Calculated properties

DFT (PBEsol) gives the (010) surface of HfTa2ZrNbC5 [Imm2, #44] (6.8 Å thick) a DOS near E_F (about ±0.2 eV) of 0.217 states/eV per atom.

DFT (PBE) gives the (11-20) surface of PtSb2 [P-3m1] (9.8 Å film) a WF of 4.50 eV.

PET-OMAD-S+D3(BJ) (machine-learned potential) predicts that the I_Se defect (next to 3 Sn) in ZrSn3Se8 [P-3m1, #164] (1 out of 24) has a substitution energy of -0.61 eV.

DFT (PBE) gives the (110) surface of CaF2-type nickel disilicide (9.5 Å thick) (remark: doubtful: it includes the strain energy of another functional's geometry) a surface formation energy of 1.17 J m⁻².

DFT (PBE) predicts that the neutral Vac_La defect (site 1 of 3) in La3YO6 [Pm, #6] (supercell size: 30 atoms) has an average outward displacement of the defect's nearest neighbors of 0.310 Å and a max. displacement of host atoms of 1.114 Å.

DFT (PBEsol) gives the (11-20) surface of LaAgF4 [R-3m] (4.1 Å film) an ionization potential (IP) of 6.75 eV.

r2SCAN meta-GGA predicts that a sheet of Ta4Se5S3 has a WF of 5.66 eV.

DFT (PBEsol) gives the (11-20) surface of ordered ZnSe0.5Te0.5 [R3m, #160] (8.3 Å thick) a mean nearest-neighbour (NN) spacing of 2.449 Å, an extent of the slab's atomic coordinates along the surface normal of 6.994 Å and a shortest nearest-neighbor distance of 2.385 Å.

PET-OMAD-S (machine-learned potential) predicts that the (100) surface of FeB-type TiSi [Pnma] (9.6 Å film) has a surface formation energy of 2.49 J m⁻².

DFT (PBEsol) gives the (11-20) surface of CSi3 [P3m1, #156] (8.4 Å thick) (remark: doubtful: the gap is so narrow that the bands may be crossed or inverted) a calculated band gap of 0.04 eV.

PBE+D3(BJ) predicts that the neutral Vac_P defect (site 2 of 7) in GaIn6P7 [R3m, #160] (supercell size: 42 atoms) has a calculated width of the largest electronic gap close to E_F of 0.327 eV and a calculated E_LUMO − E_HOMO of 0.000 eV.

AM05 gives ordered Hf2Al0.75Ga0.25 [P422, #89] (remark: doubtful: it includes the strain energy of another functional's geometry) a formation energy from the elements of -0.31 eV per atom.

HSE06@PBE predicts that a (11-20) film of GaAl2Sb3 (approximately 9 Å thick, {110} in cubic notation, with bismuth replacing the outermost antimony) has an ionization potential (IP) of 4.59 eV.

revTPSS gives SrMgSe2 [P4/mmm, #123] (remark: doubtful: it includes the strain energy of another functional's geometry) a formation energy from the elements of -1.62 eV per atom.

r2SCAN+D3(BJ) predicts that W2MoSi6 [C222] has a volume of 13.1 Å3/atom.

PBE+D3(BJ) predicts that ordered NiSe0.5Te0.5 [P4mm, #99] has a calculated band gap of 0.00 eV.

DFT (PBEsol) gives the (001) surface of NaCl-type holmium bismuthide (6.3 Å thick) a WF of 4.58 eV.

AM05 gives the (10-10) surface of wurtzite aluminium phosphide [P63mc, #186] (10.0 Å thick) an ionization potential (IP) of 5.48 eV.

HSE06@PBE predicts that Li2Zn2SbP [P-4m2] has a calculated band gap of 0.92 eV.

revPBE predicts that F substituting for O in IrO2 [P42/mnm] (1 in 16) has a substitution energy of 0.22 eV.

DFT (PBEsol) gives Ag2CdHgAs2S6 [P1, #1] a formation energy from the elements of -0.22 eV per atom.

DFT-LDA gives the (11-20) surface of MoSiC2 [P3m1] (6.2 Å film) (remark: doubtful: it includes the strain energy of another functional's geometry) a surface formation energy of 2.25 J m⁻².

PW91 gives the neutral Vac_Br defect in a sheet of Ge2PBr (32-atom simulation cell, biaxially strained in-plane by +2%) (remark: doubtful: the moment doesn't fit the electron count, so bands are partly filled on this k-mesh) a total spin magnetic moment of the cell of 0.537 Bohr magnetons and a highest spin magnetic moment among all atomic sites of 0.070 Bohr magnetons.

DFT (PBE) gives Ga3Al3P5As [Pmm2, #25] a cell parameter a of 3.923 Å, a unit-cell parameter b of 11.77 Å and a c-axis length of 5.532 Å.

PET-MAD-S 1.6 (machine-learned potential) gives MgCd2Hg3Te6 [P3m1, #156] a formation energy from the elements of -0.48 eV per atom.

rev-vdW-DF2 predicts that the neutral S_Sn defect in HfSnS4 [P-3m1, #164] (24-atom supercell, referenced to the pure elements) has a ΔE_f of 2.65 eV.

HSE06@PBE predicts that the (0001) surface of GaAlO3 [R-3, #148] (4.5 Å thick) has an ionization potential (IP) of 7.20 eV.

PET-OMat-S+D3(BJ) (machine-learned potential) predicts that the (111) surface of Cu2O (copper(I) oxide) [Pn-3m, #224] (12.4 Å thick) has a surface formation energy of 1.20 J m⁻².

DFT (PBE) predicts that the neutral Vac_Pb defect in matlockite PbFCl (supercell size: 24 atoms) has a calculated width of the largest electronic gap close to E_F of 3.249 eV and a calculated E_LUMO − E_HOMO of 0.452 eV. In experiments on undoped PbFCl (P4/nmm), the band gap is 5.2 eV (single crystal, reflection spectroscopy).

DFT (PBE) gives the (10-10) surface of BaTaS3 [P63/mmc] (5.9 Å film) (remark: doubtful) a DOS near E_F (about ±0.2 eV) of 0.339 states/eV per atom.

PBE+D3(BJ) gives the neutral Vac_S defect in ordered MoS0.5Se1.5 [P3m1, #156] (24-atom supercell, referenced to the pure elements) a ΔE_f of 3.60 eV.

PBE+D3(BJ) gives the neutral Vac_Hf defect (next to 6 Te) in ordered HfSe0.5Te1.5 [P3m1, #156] (supercell size: 24 atoms) a DOS near E_F (about ±0.4 eV) of 0.483 states/eV per atom.